In₃P₂As in P3m1 was studied in GW (G₀W₀@PBE), where its calculated band gap equals 0.84 eV.
Pd₃Fe in C2/m (in the Ni₃Fe lattice) was studied in WC, where its net magnetic moment equals 0.80 μB/atom. When unstrained Pd3Fe (Cu3Au type, Pm-3m) is measured, the saturation moment per atom is 1 μB (approximate value).
Within optB88-vdW, alpha-caesium lead chloride is found to have a volume of 36.8 Å³/atom. In the lab, CsPbCl3 (Pm-3m) shows a volume of 35.22 Å³/atom (diffraction).
Within PET-OMAD-S (machine-learned potential), In2Ga2P3Sb in Amm2 is found to have an elastic Debye temperature of 280.8 K.
MgZn₂O₃ in Cm was studied in rigid-ion Morse (force field), where its volume equals 11.8 Å³/atom.
MnCoNiPb in F4̄3m was studied in rVV10, where its density of states within about 0.2 eV of the Fermi level equals 0.846 states/eV per atom, its mean Fermi velocity equals 3.121 10⁵ m/s, its spin polarisation near the Fermi level equals -42.29 % and its largest spin moment on one atom equals 3.503 μB.
NiCu in R-3m (on the lattice of TiCu) was studied in WC (remark: doubtful: the average over energy may be far from the value at the Fermi level itself, and can even change the other way), where its density of states within about 0.2 eV of the Fermi level equals 1.352 states/eV per atom.
Within HSE06@PBE, SnHfSi₂O₈ in Imm2 (in the SnGeSi₂O₈ lattice) is found to have a calculated smallest direct gap of 5.687 eV.
TaWCN in P3m1 was studied in PET-OMAD-S (machine-learned potential), where its elastic constant C44 equals 13.37 GPa, its Poisson's ratio (Hill average) equals 0.456, its longitudinal speed of sound in a polycrystal equals 4.777 km/s, its transverse speed of sound in a polycrystal equals 1.366 km/s and its elastic Debye temperature equals 198.4 K.
A nanosheet of TaW₂S₃Se₃ was studied in r2SCAN, where its density of states within about 0.2 eV of the Fermi level equals 0.348 states/eV per atom.
CuPt-type InGaAs₂ was studied in PBEsol, where its lowest optical phonon at the zone centre (negative if imaginary) equals 46.74 cm⁻¹.
BaLaAuSi3 in Amm2 was studied in PET-MAD-S 1.6 (machine-learned potential), where its volume equals 24.1 Å³/atom.
Al2B3N4Sb in Cm was studied in LDA, where its density of states within about 0.2 eV of the Fermi level equals 0.140 states/eV per atom.
Bi₂Cr₂Mn₂O₉ in Pbam was studied in PBE+U, where its net magnetic moment equals 0.93 μB/atom.
β-quartz germanium(IV) oxide in P6₂22 was studied in PET-OMat-S (machine-learned potential), where its volume equals 16.8 Å³/atom. In experiments on GeO2 (P42/mnm), the volume is 9.21 Å³/atom (diffraction).
Sn₅Si₇ in P3m1 ((101̄0) plane strained biaxially by -0.8%) was studied in PET-OMAD-S (machine-learned potential), where its volume equals 25.3 Å³/atom.
Within r2SCAN+D3(BJ), zirconium chloride in P2/c is found to have a volume of 27.3 Å³/atom. When it is measured, the volume is 27.82 Å³/atom (diffraction).
2H-gold ((112̄0) plane strained biaxially by +0.8%) was studied in PET-OMat-S (machine-learned potential), where its lowest optical phonon at the zone centre (negative if imaginary) equals 27.90 cm⁻¹.
LiLa₃In₄ in I4mm was studied in PBEsol, where its density of states at the Fermi level equals 0.863 states/eV per atom.
L12 AuCu₃ was studied in PET-MAD-S 1.6 (machine-learned potential), where its bulk modulus equals 131 GPa. When it is measured, the bulk modulus is 152 GPa.
PrOCl in P4/nmm (+3% biaxial strain in the (001) plane) was studied in PBE, where its net magnetic moment equals 0.67 μB/atom.
Fe2P-type barium dichloride was studied in LAK, where its calculated smallest direct gap equals 5.124 eV.
Within PBE, TlIn in R-3m is found to have a lattice constant a of 3.454 Å, a lattice constant c of 16.78 Å, a density of 9.173 g/cm³ and a mean distance to the nearest neighbour of 3.435 Å.
RuAlN in P4/nmm was studied in optB86b-vdW, where its density of states within about 0.2 eV of the Fermi level equals 0.366 states/eV per atom.
Within PW91, NbCrSi in P3m1 is found to have a density of states within about 0.2 eV of the Fermi level of 0.874 states/eV per atom and a mean Fermi velocity of 3.297 10⁵ m/s.
Pb₄SSe₂Te in P3m1 was studied in PET-OMAD-S (machine-learned potential), where its bulk modulus equals 35 GPa.
Within PBEsol, Cs₂NaBiBr₆ in Fm3̄m is found to have a volume of 36.8 Å³/atom.
Within PET-OMAD-S+D3(BJ) (machine-learned potential), CdZnSe₂ in P3m1 (in the CdZnS₂ lattice) (remark: without LO-TO splitting) is found to have a highest zone-center phonon frequency of 277 cm-1.
tetragonal rutile tin(IV) oxide ((001) biaxial strain, ε_∥ = +1.6%, ε_⊥ = 0) was studied in r2SCAN, where its hole mass (harmonic mean over directions) equals 1.468 m_e, its energy relative to the unstrained cell equals 7.831 meV/atom and its mean in-plane stress, positive in tension equals 6.202 GPa.
NbRu in P4/mmm (-1.2% axial strain in the [110] direction) was studied in PBE (remark: doubtful), where its energy relative to the unstrained cell equals 1.282 meV/atom.
InGaSSe in R3m (-1.5% axial strain in the [112̄0] direction) was studied in LDA, where its mean electron effective mass equals 0.12 m_e.
CdZnTe₂ in R3m (under +3.6% shear between [11̄00] and [0001]) was studied in PBEsol, where its calculated smallest direct gap equals 0.676 eV.